First-principles data

AgZrPO5 (C2/c, monoclinic) | MACE-MPA-0 (machine-learned potential) | lowest ω_opt(Γ) (< 0 if imaginary): 23.82 cm-1
Sc4PtNi2Ge (R-3m) | MACE-MPA-0 (machine-learned potential) | ΔE_f: -0.75 eV/atom
Fe3CuPtNi7 (Pmmm, orthorhombic) | BEEF-vdW | ΔE_f: -0.08 eV/atom
LuVO3 perovskite, at p = 5 GPa | PBEsol | electronic density of states near the Fermi level (within about 0.4 eV): 0.468 states/eV per atom | spin polarisation near the Fermi level: 97.39 % | highest spin moment of any atom: 1.770 μ_B [lab value: LuVO3 (Pnma) at ambient pressure: ordered moment = 1.2 μB (single crystal, for V, single-crystal neutron diffraction and spherical neutron polarimetry)]
U4B3C5 (Pmm2, orthorhombic) | r2SCAN+SOC | electronic density of states near the Fermi level (within about 0.4 eV): 1.273 states/eV per atom
BaTiRuO6 (P-31m, trigonal) | PBEsol | atomic volume: 14.6 A^3/atom
AgNiRhCl6 (P-31m), on the lattice of KNiRhCl6 | r2SCAN+rVV10 | net spin moment: 0.22 Bohr magnetons per atom
Ca2Sn4Se3S3 (P2/m, monoclinic) | LDA (remark: doubtful: the gap is so narrow that the bands may be inverted) | m_e*: 0.15 m_e
C3H9ClSi (P21/m, monoclinic) | r2SCAN+rVV10+SOC | atomic volume: 10.8 A^3/atom [lab value: volume = 11.72 Å³/atom (157 K, diffraction)]
RbBr (R3m), on the lattice of RbCl | HISS | calculated bandgap: 6.10 eV [lab value: unstrained RbBr (NaCl structure, Fm-3m): band gap = 7.2 eV]
Lu2NiIrAl4 (Amm2), +1.5% biaxial strain in the (010) plane | MS-PBEl | electronic density of states near the Fermi level (within about 0.2 eV): 0.499 states/eV per atom
InAlN2 (P-3m1, trigonal) | OFR2 | harmonic average of the effective mass of holes over crystal directions: 0.946 m_e
URhSb (F-43m) | BEEF-vdW | bulk modulus B_0: 106 GPa
TiRuCoCu (Pmmm, orthorhombic) | PBEsol | local orbital moment on the most magnetic species: 0.076 μ_B
La2FeRhGe4 (Amm2, orthorhombic), +1.5% (010) biaxial strain | PBEsol (remark: doubtful: the average over energy may be far from the value at the Fermi level itself, and can even change the other way) | electronic density of states near the Fermi level (within about 0.2 eV): 0.496 states/eV per atom
CrFe2Co (I-4m2) | PBEsol | ΔE_f: 0.03 eV/atom